Calculated properties

| formula | space group | case | theory | remark | result | lab value |
|---|---|---|---|---|---|---|
| V₅Mo₄ | I4/mmm | neutral antisite Mo on the vanadium sublattice (Mo_V) (next to 4 Mo and 4 V), Mo-rich limit, 27-atom supercell | DFT-PBEsol | - | formation energy -0.36 eV | - |
| TaW₄Mo | P3̄m1 | - | DFT-PBEsol | - | density of states within about 0.4 eV of the Fermi level 0.442 states/eV per atom | - |
| SrCF | C2/m | (010) surface, 4.1 Å film | DFT-PBEsol | - | ionization potential 4.86 eV | - |
| Zr2TiMoSe8 | C2/m | - | r2SCAN+rVV10 | - | density of states within about 0.4 eV of the Fermi level 0.483 states/eV per atom | - |
| Ba₂Au | I4/mmm | Ca-on-Ba substitution (Ca_Ba), 1 of 18 replaced | DFT-PBEsol | - | density of states within about 0.4 eV of the Fermi level 0.874 states/eV per atom | - |
| bandylite (H₄CuBO₄Cl) | - | neutral antisite Cl on the Cu sublattice (Cl_Cu), 44-atom host supercell | TASK | - | calculated widest gap near the Fermi level 3.463 eV | - |
| NaErO2 | R-3m | - | DFT-PBEsol | - | lattice constant a 3.368 Å; lattice constant c 16.43 Å; density 6.860 g/cm³; mean distance to the nearest neighbour 2.323 Å; mean distance from Er to its 6 nearest neighbours 2.262 Å | a = 3.384, c = 16.595 Å (diffraction) |
| NpPt(010) slab | Cmcm | 20.6 Å thick | DFT-r2SCAN | doubtful: the cells may be in different spin or electronic states, so their differences needn't come from the stated change | work function 3.15 eV | - |
| Ga₂MnWO₈(010) slab | Cmmm | 10.0 Å thick | PBEsol+U | - | magnetic moment 0.25 μB/atom | - |
| CaMgYZn | F-43m | (110) surface, 10.4 Å film | SevenNet-l3i5 (machine-learned potential) | - | surface energy 0.48 J/m2 | - |
| Ta3W3C2N4 | P3m1 | Cl substituting for N (site 3 of 4), 1 in 16 | DFT-PBEsol | - | substitution energy 5.85 eV | - |
| Ca₃Zn₂Si₄ | C2/m | - | PET-OMat-S (machine-learned potential) | - | lowest optical phonon at the zone centre (negative if imaginary) 77.78 cm⁻¹ | - |
| Pd₃S | Cmcm | - | TM | - | density of states within about 0.4 eV of the Fermi level 0.554 states/eV per atom | - |
| LaIrNi₂(112̄0) slab | R3m | 8.4 Å thick | DFT (LDA) | doubtful: it includes the strain energy of another functional's geometry | surface energy 1.90 J/m2 | - |
| CaLaPd₄Ga₂ | - | (112̄0)-oriented film, thickness t ≈ 9 Å | DFT-HSE06 | doubtful: this k-mesh is coarse for a metal | work function 3.54 eV | - |
| BeTl₂GeTe₄(001) slab | I4̄2m | 6.5 Å thick | HSEsol | - | calculated smallest direct gap 0.864 eV | - |